{"compound": "Mg1 O8 V3", "space_group": "C2/m", "method": "DFT-PBEsol", "cell volume per atom [Å³ per atom]": 11.9}
{"compound": "Mn2 O6 Ti1 Zn1", "space_group": "R3", "system": "-1.5% (0001) biaxial strain", "method": "r2SCAN+rVV10", "cell volume per atom [Å³ per atom]": 9.9}
{"compound": "Al2 As1 Ga4 Sb5", "space_group": "C2", "system": "-1% (001) biaxial strain", "method": "DFT (r2SCAN)", "cell volume per atom [Å³ per atom]": 27.6}
{"compound": "Br2 H2 Hf2 Se1 Te1", "space_group": "Pm", "method": "HSE06+D3", "cell volume per atom [Å³ per atom]": 19.9}
{"compound": "Ba2 Cu1 Pt3 Sn4", "space_group": "P-4m2", "system": "at 1.5 GPa", "method": "DFT (r2SCAN)", "cell volume per atom [Å³ per atom]": 23.7}
{"compound": "Au1 O2 Sr1", "space_group": "Cmmm", "method": "GAM", "cell volume per atom [Å³ per atom]": 16.6}
{"compound": "Au1 Fe1 Hf1 Si2", "space_group": "I-4m2", "method": "PET-OMat-S (machine-learned potential)", "cell volume per atom [Å³ per atom]": 15.3}
{"compound": "Au2 Ga1 La1 O4", "space_group": "C2/m", "method": "DFT (r2SCAN)", "cell volume per atom [Å³ per atom]": 15.6}
{"compound": "Hf1 Mo2 Si2 Zr1", "space_group": "Pmn2_1", "method": "DFT (r2SCAN)", "cell volume per atom [Å³ per atom]": 16.7}
{"compound": "ZrCu4Al8", "space_group": "I4/mmm", "method": "DFT (r2SCAN)", "cell volume per atom [Å³ per atom]": 14.4}
{"compound": "Ca1 Ge2 O7 Ti1", "space_group": "C2", "system": "+1% (001) biaxial strain", "method": "MACE-MPA-0 (machine-learned potential)", "cell volume per atom [Å³ per atom]": 12.9}
{"compound": "Al3 Bi3 Pd1", "space_group": "I4mm", "method": "DFT-PBEsol", "cell volume per atom [Å³ per atom]": 21.9}
{"compound": "C8H26Al2N4", "space_group": "P-1", "method": "r2SCAN+D4", "remark": "doubtful: the cell isn't fully relaxed", "cell volume per atom [Å³ per atom]": 8.3}
{"compound": "Ga1 In1 Se3 Te1 Zn1", "space_group": "P1", "method": "DFT (r2SCAN)", "cell volume per atom [Å³ per atom]": 27.8}
{"compound": "Eu1 Se2", "space_group": "P4/nmm", "method": "DFT-PBEsol", "cell volume per atom [Å³ per atom]": 23.2}
{"compound": "Mg4 Pt2 Sr1 Y1", "space_group": "Amm2", "method": "DFT (r2SCAN)", "cell volume per atom [Å³ per atom]": 23.0}
{"compound": "AuGa", "space_group": "P21/m", "experiment": "AuGa (Pnma): volume = 17.14 Å³/atom (diffraction)", "method": "hybrid DFT (HSE06)", "cell volume per atom [Å³ per atom]": 17.6}
{"compound": "D022 VAl3", "space_group": "I4/mmm", "method": "MS-B86bl", "cell volume per atom [Å³ per atom]": 14.8}
{"compound": "β-USi2", "system": "+2% (10-10) biaxial strain", "experiment": "unstrained USi2 (P6/mmm): volume = 20.08 Å³/atom (diffraction)", "method": "MS-B86bl", "cell volume per atom [Å³ per atom]": 17.8}
{"compound": "Mg8SeTe7", "space_group": "Pmm2", "system": "+4.5% uniaxial strain along [010]", "method": "DFT (r2SCAN)", "cell volume per atom [Å³ per atom]": 33.1}
{"compound": "FeB-type MnB", "system": "udud magnetic order", "experiment": "MnB (Pnma): volume = 8.58 Å³/atom (diffraction)", "method": "DFT-PBEsol", "cell volume per atom [Å³ per atom]": 7.9}
{"compound": "Cd2 Se3 Te1 Zn2", "space_group": "C2", "system": "-0.5% (001) biaxial strain", "method": "Stillinger-Weber (force field)", "cell volume per atom [Å³ per atom]": 26.4}
{"compound": "S3 Zr1", "space_group": "P2_1/m", "system": "-2.25% uniaxial strain parallel to [001]", "method": "r2SCAN+D3(BJ)", "cell volume per atom [Å³ per atom]": 20.4}
{"compound": "Mg3Cd2ZnTe6", "space_group": "P3m1", "method": "DFT (r2SCAN)", "cell volume per atom [Å³ per atom]": 33.3}
{"compound": "Al1 Nb1 O6 Pb2", "space_group": "Amm2", "method": "DFT-PBEsol", "cell volume per atom [Å³ per atom]": 12.2}
{"compound": "C4 Hf1 Nb1 Si2", "space_group": "P3m1", "method": "LAK", "cell volume per atom [Å³ per atom]": 12.9}
{"compound": "C14H10Br4FeS9", "space_group": "P-1", "system": "at 4 GPa", "experiment": "C14H10Br4FeS9 (P-1) at ambient pressure: volume = 16.32 Å³/atom (296 K, diffraction)", "method": "r2SCAN+D3(BJ)", "cell volume per atom [Å³ per atom]": 13.2}
{"compound": "Ba1 Ca1 Mg4 P4", "space_group": "Cmme", "method": "DFT (r2SCAN)", "cell volume per atom [Å³ per atom]": 22.8}
{"compound": "Co7 Fe2 Pt3", "space_group": "C2/m", "method": "EAM (force field)", "cell volume per atom [Å³ per atom]": 11.9}
{"compound": "Ca2 In4 La1 Si4 Y1", "space_group": "C2/m", "method": "hybrid DFT (HSE06)", "cell volume per atom [Å³ per atom]": 24.9}
{"compound": "Ti3CoNi2Si3", "space_group": "P3m1", "method": "MACE-MPA-0 (machine-learned potential)", "cell volume per atom [Å³ per atom]": 14.7}
{"compound": "C6H6BIO2", "space_group": "P-1", "experiment": "volume = 12.37 Å³/atom (193 K, diffraction)", "method": "HSE06+D3", "cell volume per atom [Å³ per atom]": 12.1}